monoclinic Co$_2$Ge$_3$ (C2/c) | LAK | calculated band-gap energy 0.0 eV
2H delafossite CuAlO$_2$, biaxial ε$_∥$ = +0.5%, (10$\bar{1}$0) plane | SevenNet-0 (machine-learned potential) | volume per atom 10 Å3/atom; vs experimental value: unstrained CuAlO2 (P63/mmc): volume 9.99 Å³/atom (diffraction)
tetragonal MnCoSn (I4mm) | r²SCAN | volume per atom 16 Å3/atom
ordered SnSe$_{0.75}$Te$_{0.25}$, sheet | HSE06 (remark: doubtful) | average electron effective mass 0.16 m0
trigonal HfPt$_3$Se$_6$Te$_2$ (P3m1) | r2SCAN+D3(BJ) | unit-cell parameter a 3.808 Å | unit cell dimension c 22.18 Å | mass density 8.898 g/cc | nearest-neighbor distance averaged over all atoms 2.592 Å
cubic NiAlSn (F$\bar{4}$3m), keeping the NiAlGe lattice | LDA | net spin moment 0.0 Bohr magnetons per atom
CaFeN3 (Cmcm) | PET-OMat-S (machine-learned potential) | volume per atom 12 Å3/atom
brookite (TiO$_2$) | TPSS | calculated smallest valence-to-conduction band gap at the same k-point 2.353 eV; vs experimental value: band gap 3.1 eV (brookite)
rhombohedral Lu$_6$TaO$_{12}$ (R$\bar{3}$), biaxial ε$_∥$ = -3%, (0001) plane | GGA-PBEsol | electronic DOS in a window of about ±0.4 eV centered on the Fermi energy 0.424 states/eV per atom | energy relative to the unstrained structure 26.59 meV per atom | half-trace of the in-plane stress tensor (compression negative) -11.39 GPa
rhombohedral Pd$_4$CoCu$_3$O$_8$ (R$\bar{3}$m) | GGA-PBEsol | unit-cell parameter a 5.782 Å | unit cell dimension c 17.79 Å | mass density 7.769 g/cc | nearest-neighbor distance averaged over all atoms 1.921 Å
cubic double perovskite Ba$_2$CdOsO$_6$ | MACE-MPA-0 (machine-learned potential) | v$_L$ (polycrystal) 4.875 km s⁻¹ | v$_t$ (polycrystal) 2.498 km s⁻¹ | Debye temperature Θ$_D$ from the average sound velocity 336.3 K
trigonal ScAgS$_2$ (P3m1) | DD-RSH-CAM+SOC | calculated smallest valence-to-conduction band gap at the same k-point 3.383 eV
CaCdNb4O12 (C2/m) | GGA-PBEsol | volume per atom 13 Å3/atom
CaFeSb2O6 (R3) | r²SCAN | E$_{form}$ -1.8 eV per atom
rhombohedral SrLa$_2$TiO$_6$ (R$\bar{3}$) | r²SCAN | C$_{13}$ 46.70 GPa | C$_{33}$ 180.6 GPa | C$_{44}$ 36.31 GPa | Hill-averaged Poisson ratio 0.308 | v$_L$ (polycrystal) 5.502 km s⁻¹ | v$_t$ (polycrystal) 2.895 km s⁻¹
monoclinic Li$_2$SnGeS$_4$ (Cm), under biaxial strain of -1.5% in the (100) plane, other dimensions fixed | SCAN+rVV10 (remark: doubtful) | hole effective mass (harmonic mean over directions) 0.636 m0
tetragonal Nb$_2$Rh$_3$ (I4/mmm) | PET-OMat-S (machine-learned potential) (remark: without LO-TO splitting) | top zone-centre optical mode 229 cm^-1
tetragonal TaCo$_2$Al$_5$ (I4/mmm) | r2SCAN+rVV10 | E$_{form}$ -0.4 eV per atom
orthorhombic ZrCuAl (Imma), keeping the TiCuAl lattice | HSE12s | calculated band-gap energy 0.0 eV
tetragonal SiGe$_4$C$_3$ (I$\bar{4}$2m), biaxial ε$_∥$ = +3%, (100) plane | rSCAN | energy relative to the unstrained structure 21.13 meV per atom | half-trace of the in-plane stress tensor (compression negative) 7.973 GPa
monoclinic La$_3$In$_4$Ge$_2$ (C2/m), under biaxial strain of +3% in the (001) plane, other dimensions fixed | r²SCAN | calculated band-gap energy 0.0 eV
tetragonal YIrInGa$_4$ (P4/mmm) | GGA-PBEsol | E$_{form}$ -0.6 eV per atom
C15 TaCr$_2$ | HSE06 | calculated band-gap energy 0.0 eV
Au2InSb (P4/mmm) | rMS-RPBEl | volume per atom 23 Å3/atom
monoclinic Al$_5$Ga$_3$P$_6$Sb$_2$ (Cm) | GGA-PBEsol | E$_{form}$ -0.3 eV per atom
triclinic Au$_4$Ag$_3$CdIn (P$\bar{1}$), ordered, space group P$\bar{1}$, 67% unlike pairs | HSE06 | electronic DOS in a window of about ±0.4 eV centered on the Fermi energy 0.234 states/eV per atom
hexagonal LaRhP (P6$_3$/mmc) | PET-OMAD-S (machine-learned potential) | C$_{44}$ 29.36 GPa | Hill-averaged Poisson ratio 0.403 | v$_L$ (polycrystal) 4.422 km s⁻¹ | v$_t$ (polycrystal) 1.786 km s⁻¹ | Debye temperature Θ$_D$ from the average sound velocity 221.8 K
Pb4HgTe5 (I4/mmm), +2% biaxial strain in the (001) plane | PET-MAD-S 1.6 (machine-learned potential) | energy relative to the unstrained structure 7.887 meV per atom | half-trace of the in-plane stress tensor (compression negative) 1.744 GPa
chalcopyrite AgInS$_2$ (I$\bar{4}$2d) | HSE06 | calculated band-gap energy 1.6 eV; vs experimental value: band gap 1.9 eV (chalcopyrite, 298 K, low-temperature form)
tetragonal In$_2$AlSe$_4$ (I$\bar{4}$), biaxial ε$_∥$ = -0.75%, (001) plane | GGA-PBEsol | volume per atom 28 Å3/atom
rhombohedral As$_2$Te$_3$, biaxial ε$_∥$ = +2.25%, (0001) plane | HSE12 | calculated smallest valence-to-conduction band gap at the same k-point 0.364 eV; vs experimental value: unstrained As2Te3 (C2/m): band gap 1.0 eV (298 K)
trigonal Ba$_4$TaNbO$_9$ (P3c1) | r²SCAN | hole effective mass (harmonic mean over directions) 3.159 m0